Simulation summary

Calculations on rhombohedral ZnHg<sub>2</sub>SnTe<sub>4</sub> [R3m, no. 160] with PET-MAD-S 1.6 (machine-learned potential) yield a mean atomic volume of 28.2 Å³ per atom.

With DFT-PBEsol, we obtain for orthorhombic Pb<sub>3</sub>SnMn<sub>2</sub> [Fmm2, no. 42] ((001) biaxial strain, ε = +2.4%) a lattice constant a of 5.664 Å, a b-axis length of 9.824 Å, a cell length c of 9.670 Å, a volumetric mass density of 10.49 g/cm³, a ⟨d<sub>NN</sub>⟩ of 2.893 Å and a minimum distance from Mn to its nearest neighbors of 2.832 Å.

Calculations on tetragonal PtRu<sub>2</sub>Zr<sub>3</sub> [P4/mmm, no. 123] ((001)-plane biaxial strain: +3%, cell clamped out of plane) with DFT (LDA) yield a theoretical E<sub>g</sub> of 0.00 eV.

Calculations on rock-salt GaN with DFT (r2SCAN) yield a mean atomic volume of 9.4 Å³ per atom. In experiments on GaN (P63mc), the volume is 11.52 Å³/atom (diffraction).

With SevenNet-l3i5 (machine-learned potential), we obtain for triclinic Zn<sub>2</sub>Au<sub>3</sub>Cu<sub>3</sub>Ba<sub>8</sub> [P1, no. 1] a mean atomic volume of 34.3 Å³ per atom.

Calculations on monoclinic MgSbS<sub>2</sub>I [C2/m, no. 12] with PET-OMAD-S (machine-learned potential) yield a mean atomic volume of 24.3 Å³ per atom.

Calculations on Hf3TiO8 [R-3m] (at 4 GPa) with hybrid DFT (HSE06) yield a theoretical E<sub>g</sub> of 3.58 eV.

With DFT-PBEsol, we obtain for Ca3NiMnO6 [R-3c] (-3.6% biaxial strain in the (11-20) plane) (remark: not the ground state; doubtful: two programs disagree under PBEsol) a power reflection coefficient at 589 nm of 18.89 % and a refractive index at 589 nm of 2.519.

With Stillinger-Weber (force field), we obtain for wurtzite CdSe [P6<sub>3</sub>mc, no. 186] (under uniaxial strain of +2.4% in the [1-100] direction) an elastic strain energy of 3.953 meV/atom and a uniaxial stress σ (positive in tension) of 1.909 GPa.

With hybrid DFT (HSE06), we obtain for tetragonal Ni<sub>2</sub>Pt<sub>2</sub>Fe<sub>3</sub>Mn<sub>3</sub> [P4mm, no. 99] (3 GPa) a mean density of states in a window of roughly ±0.2 eV centred on E<sub>F</sub> of 0.300 states/eV per atom, a spin polarization ratio near the Fermi energy of -27.72 % and a maximum site-projected spin moment of 4.061 Bohr magnetons.

With r2SCAN+D3(BJ), we obtain for C12H8AgN5O3 [C2] a mean atomic volume of 10.7 Å³ per atom. When it is measured, the volume is 11.46 Å³/atom (293 K, diffraction).

Calculations on rhombohedral Ge<sub>4</sub>Sb<sub>2</sub>S<sub>7</sub> [R-3m, no. 166] (under uniaxial strain of -3% in the [1-100] direction) with r2SCAN+rVV10 yield a mean atomic volume of 21.0 Å³ per atom.

With MEAM (force field), we obtain for tetragonal NiFe<sub>2</sub>Mn [P4/mmm, no. 123] ((001) biaxial strain, ε = +1.6%) a mean atomic volume of 11.9 Å³ per atom.

With DFT-PBEsol, we obtain for monoclinic Co<sub>7</sub>Ti<sub>3</sub> [C2/m, no. 12] a mean atomic volume of 11.3 Å³ per atom.

With DFT-PBEsol, we obtain for cubic Pd<sub>2</sub>Li [Fd-3m, no. 227] an incompressibility of 108 GPa.

Calculations on rhombohedral AlZnCoBa [R3m, no. 160] ((11-20) biaxial strain, ε = +1.5%) with DFT (LDA) yield a theoretical E<sub>g</sub> of 0.00 eV.

Calculations on D023 Pd<sub>3</sub>Mn with MS-B86bl (remark: not the ground state) yield a theoretical E<sub>g</sub> of 0.00 eV.

Calculations on monoclinic LiSeAsS [Cm, no. 8] ((100) biaxial strain, ε = -1%) with SCAN yield a m<sub>h</sub>* (harmonic average over directions) of 0.092 mₑ, an elastic strain energy of 1.480 meV/atom and a ⟨σ<sub>∥</sub>⟩ (tension positive) of -0.979 GPa.

Calculations on hexagonal InSb [P-6m2, no. 187] with rev-vdW-DF2 yield a mean density of states in a window of roughly ±0.2 eV centred on E<sub>F</sub> of 0.534 states/eV per atom and an avg. Fermi velocity v<sub>F</sub> of 10.33 10⁵ m/s.

With DFT-PBEsol, we obtain for trigonal Pd<sub>2</sub>SrO<sub>6</sub> [P-31m, no. 162] a mean density of states in a window of roughly ±0.2 eV centred on E<sub>F</sub> of 1.107 states/eV per atom, an arithmetic mean of the Voigt and Reuss shear moduli of 33.44 GPa, a Hill-averaged Young's modulus of 89.93 GPa, a c<sub>11</sub> of 179.2 GPa, a c<sub>12</sub> of 106.2 GPa and a c<sub>13</sub> of 67.44 GPa.

With DFT-PBEsol, we obtain for orthorhombic Mo<sub>5</sub>WTa<sub>6</sub> [Immm, no. 71] a mean density of states in a window of roughly ±0.4 eV centred on E<sub>F</sub> of 0.729 states/eV per atom, an arithmetic mean of the Voigt and Reuss shear moduli of 86.48 GPa, a Hill-averaged Young's modulus of 232.6 GPa, a ν<sub>H</sub> of 0.345, an aggregate compressional wave velocity V<sub>P</sub> of 4.964 km s⁻¹ and a S-wave velocity of the polycrystalline material of 2.417 km s⁻¹.

Calculations on orthorhombic IrTaTi<sub>2</sub> [Ama2, no. 40] with SevenNet-0 (machine-learned potential) yield an E<sub>form</sub> of -0.57 eV/atom.

Calculations on rhombohedral BiPbSbB<sub>2</sub>O<sub>7</sub> [R3, no. 146] (in the BaBiSbB<sub>2</sub>O<sub>7</sub> lattice) with hybrid DFT (HSE06) yield an electron effective mass of 0.60 mₑ.

With GW (G₀W₀@r2SCAN), we obtain for monoclinic W<sub>2</sub>SnHfO<sub>10</sub> [Cm, no. 8] (in the HfVW<sub>2</sub>O<sub>10</sub> lattice) a theoretical E<sub>g</sub> of 1.78 eV.

Calculations on FeGaI6 [Cm] (at 0.5 GPa) with DFT (LDA) yield a magnetic moment per atom of 0.62 μB/atom.

Calculations on hexachlorobenzene (C<sub>6</sub>Cl<sub>6</sub>) with DD-PBE0 yield a theoretical direct gap E<sub>g</sub>,dir of 6.115 eV.

With hybrid DFT (HSE06), we obtain for Nb2PdS4 [C2/m] a mean atomic volume of 17.6 Å³ per atom.

With mBEEF, we obtain for orthorhombic BiAu<sub>2</sub>Sr<sub>2</sub> [Cmmm, no. 65] a mean density of states in a window of roughly ±0.2 eV centred on E<sub>F</sub> of 0.269 states/eV per atom.

Calculations on trigonal Bi<sub>2</sub>RaO<sub>6</sub> [P-31m, no. 162] with hybrid DFT (HSE06) yield a theoretical E<sub>g</sub> of 2.73 eV.

With DFT (r2SCAN), we obtain for monoclinic Sn<sub>3</sub>TiS<sub>6</sub>Se<sub>2</sub> [C2, no. 5] an E<sub>form</sub> of -0.67 eV/atom.

Calculations on tetragonal Pt<sub>5</sub>Sc<sub>4</sub>Y [P4/mmm, no. 123] with MACE-MPA-0 (machine-learned potential) yield an arithmetic mean of the Voigt and Reuss shear moduli of 38.88 GPa, a Hill-averaged Young's modulus of 105.8 GPa, a c<sub>11</sub> of 160.2 GPa, a c<sub>12</sub> of 106.7 GPa, a c<sub>13</sub> of 108.5 GPa and a c<sub>33</sub> of 173.8 GPa.

With DFT (r2SCAN), we obtain for monoclinic Zr<sub>2</sub>S<sub>3</sub> [C2/m, no. 12] (under uniaxial strain of -1.5% in the [100] direction) a lattice constant a of 6.194 Å, a b-axis length of 10.93 Å, a cell length c of 6.376 Å, a volumetric mass density of 4.544 g/cm³, a ⟨d<sub>NN</sub>⟩ of 2.538 Å and a minimum distance from Zr to its nearest neighbors of 2.530 Å. In the lab, unstrained Zr2S3 (cubic) shows a density of 4.29 g/cm³ (theoretical density).